{"compound": "Hg4CdMg2S7", "space_group": "R3m", "system": "(0001) plane strained biaxially by +0.5%", "method": "PET-MAD-S 1.6+D3(BJ) (machine-learned potential)", "mean atomic volume [Å³/atom]": 24.8}
{"compound": "TlBaS6I", "space_group": "P-6m2", "method": "SevenNet-0 (machine-learned potential)", "mean atomic volume [Å³/atom]": 32.3}
{"compound": "ordered Cd0.5Hg0.5Se", "space_group": "Pmn2_1", "method": "r2SCAN+D3(BJ)", "mean atomic volume [Å³/atom]": 28.8}
{"compound": "wurtzite CdSe", "space_group": "P63mc", "system": "at 2 GPa", "method": "PBEsol+D3", "mean atomic volume [Å³/atom]": 26.7, "experiment": "CdSe (P63mc) at ambient pressure: volume 28.05 Å³/atom (diffraction)"}
{"compound": "AgCuGa2Se2Te2", "space_group": "C2", "method": "HISS", "mean atomic volume [Å³/atom]": 26.0}
{"compound": "Ti2PtN", "space_group": "R-3m", "method": "BEEF-vdW", "mean atomic volume [Å³/atom]": 12.9}
{"compound": "GaInSb2P4", "space_group": "Amm2", "method": "PBEsol", "mean atomic volume [Å³/atom]": 20.4}
{"compound": "BiCu2CsCl6", "space_group": "R-3", "system": "ε_[0001] = -2%, uniaxial", "method": "PBEsol", "mean atomic volume [Å³/atom]": 32.2}
{"compound": "In2SnPd", "space_group": "Cmmm", "method": "PET-OMat-S (machine-learned potential)", "mean atomic volume [Å³/atom]": 25.7}
{"compound": "AgF", "space_group": "P63/mmc", "system": "+1.2% biaxial strain in the (0001) plane", "method": "LAK", "mean atomic volume [Å³/atom]": 15.3, "experiment": "unstrained AgF (Fm-3m): volume 14.89 Å³/atom (diffraction)"}
{"compound": "rock-salt tin arsenide", "method": "LDA", "mean atomic volume [Å³/atom]": 22.7}
{"compound": "NbGaF6", "space_group": "Fm-3m", "method": "PBEsol", "mean atomic volume [Å³/atom]": 22.4}